First-principles data

Ra3Ti3O8 (space group P-1) was studied in hybrid DFT (HSE06), where its calculated least direct gap equals 0.82 eV.
Within DFT (r2SCAN), ordered Ba0.5Ca0.5F2 (space group I41/amd) is found to have a bulk over shear modulus of 2.53, a longitudinal sound speed of 5.09 km/s, a transverse sound speed of 2.59 km/s, a mean sound speed of 2.90 km/s, a Debye temperature of 340 K and a minimum lattice thermal conductivity of 0.88 W/(m K).
Within hybrid DFT (HSE06), spinel CoCr2O4 (space group Fd-3m) is found to have a calculated band gap of 3.88 eV. Experimentally, it has a band gap of 2.5 eV (single crystal, 10 K, optical conductivity onset from reflectivity).
Within DFT (r2SCAN), Zr3Ir2Sn3 (space group P-62m) is found to have a formation energy of -0.68 eV/atom.
potassium indium tungstate (KInW2O8) (space group P-3m1) was studied in DFT (r2SCAN), where its quadrupole coupling size (In) equals 48.1 MHz, its highest NQR line (In) equals 8.02 MHz, its field gradient Vzz (W) equals 3.48 ×10²¹ V/m² and its field gradient's asymmetry (W) equals 0.00.
Na2Er2O(BO3)2 (space group P21/c) was studied in DFT (r2SCAN), where its formation energy equals -3.06 eV/atom.
Within r2SCAN+rVV10, C21H14N2O3 (space group P-1) is found to have an electrons per atom (filled shells, N 2p) of 3.2 and a band centre from the valence band top (filled shells, N 2p) of -4.53 eV.
C11H9CdN7O4 (space group P-1) was studied in r2SCAN+rVV10, where its electron density of states mass equals 6.8 m_e, its effective density of conduction states at 300 K equals 4.5e+20 per cm³, its distance to the next conduction band equals 0.01 eV, its hole mass equals 13 m_e, its hole density of states mass equals 11 m_e and its effective density of valence states at 300 K equals 9.1e+20 per cm³.
Y4RhSe2S (space group P2/m) was studied in DFT (r2SCAN), where its shear modulus equals 39.7 GPa, its Young's modulus equals 101 GPa, its Poisson ratio equals 0.27, its density equals 5.72 g/cm³, its hydrostatic bulk modulus equals 74.8 GPa and its universal anisotropy index equals 0.48.
Within DFT (r2SCAN), Y4CAsS2 (space group I4/mmm) is found to have a mean Bader charge (Y) of 1.82 e, a mean Bader charge (C) of -2.24 e, a mean Bader charge (As) of -1.86 e and a mean Bader charge (S) of -1.59 e.
Within hybrid DFT (HSE06), ordered Rb1.5K0.5AgSb (space group Pm) is found to have a calculated least direct gap of 1.84 eV, a calculated band gap with spin-orbit coupling of 1.72 eV and a calculated least direct gap with spin-orbit coupling of 1.81 eV.
Within DFT (r2SCAN), Ba3Ru2O9 (space group R-3c) is found to have a log moment slope with log volume of 0.10 and a hydrostatic bulk modulus of 79.6 GPa.
Within r2SCAN+rVV10 shifted to the HSE06 gap, BiTiAsO5 (space group P-1) is found to have an onset of direct absorption at 1 per μm of 3.82 eV, a calculated onset above band gap of 0.41 eV, an onset of direct absorption at 10 per μm of 4.19 eV, a direct absorption at 589 nm of 0.00 per μm and an efficiency of an ideal solar cell 0.5 μm thick by direct absorption of 0.3 %.
Within DFT (r2SCAN), Rh8PdPt2 (space group C2/m) is found to have a volume of 14.1 Å³/atom.
Within DFT (r2SCAN), double perovskite Ca2GaTaO6 is found to have a field gradient Vzz (Ca) of -2.16 ×10²¹ V/m², a field gradient's asymmetry (Ca) of 0.32, a quadrupole coupling size (Ca) of 2.13 MHz, a highest NQR line (Ca) of 0.452 MHz, a field gradient Vzz (Ga) of -0.61 ×10²¹ V/m² and a field gradient's asymmetry (Ga) of 0.33.
Sc3Zn3C (space group Fd-3m) was studied in DFT (r2SCAN), where its absorption of a small sphere in water (400 to 700 nm) equals 18 μm²/μm³ and its absorption of a small sphere in water (700 to 1350 nm) equals 5.3 μm²/μm³.
Within r2SCAN+U shifted to the HSE06 gap, GaCrNbO6 (space group P42nm) is found to have a refractive index at 589 nm (across c) of 2.82 and a refractive index at 589 nm (along c) of 2.87.
Within r2SCAN shifted to the HSE06 gap, BaScHS2 (space group P4/mmm) is found to have a refractive index at long wavelengths of 2.40, an electronic permittivity of 5.76, a refractive index at 589 nm of 2.61, a birefringence at long wavelengths of 0.301, a birefringence at 589 nm of 0.451 and an onset of direct absorption at 1 per μm of 2.76 eV.
Within r2SCAN+rVV10, C15H18F2O4 (space group P21) is found to have a volume of 8.5 Å³/atom.
Within r2SCAN+U, Ba2VO4 (space group P21/c) is found to have a shear modulus of 32.9 GPa, a Young's modulus of 85.1 GPa, a Poisson ratio of 0.29, a density of 5.33 g/cm³, a hydrostatic bulk modulus of 67.4 GPa and a universal anisotropy index of 0.35.
Within r2SCAN+U, FrZnVP6O18 (space group P1) is found to have an electrons per atom (filled shells, Zn 3d) of 10, a band centre from the valence band top (filled shells, Zn 3d) of -4.01 eV, an electrons per atom (filled shells, V 3d) of 3.0, a band centre from the valence band top (filled shells, V 3d) of -2.14 eV, an electrons per atom (filled shells, P 3p) of 1.0 and a band centre from the valence band top (filled shells, P 3p) of -6.61 eV.
Mg3Au4Al4 (space group Immm) was studied in DFT (r2SCAN), where its bulk modulus equals 95 GPa.
Co2NiPdAl4 (space group R-3m) was studied in DFT (r2SCAN), where its unscreened plasma energy of free electrons equals 6.06 eV, its least unscreened plasma energy over polarisations equals 5.90 eV, its lowest plasmon equals 18.58 eV, its sunlight absorbed by an opaque piece equals 45 %, its daylight through a 10 nm film equals 36 % and its width of hyperbolic range equals 0.00 eV.
Within DFT (r2SCAN), LaYGaAl (space group Amm2) is found to have an absorption of a small sphere in water (400 to 700 nm) of 17 μm²/μm³ and an absorption of a small sphere in water (700 to 1350 nm) of 6.3 μm²/μm³.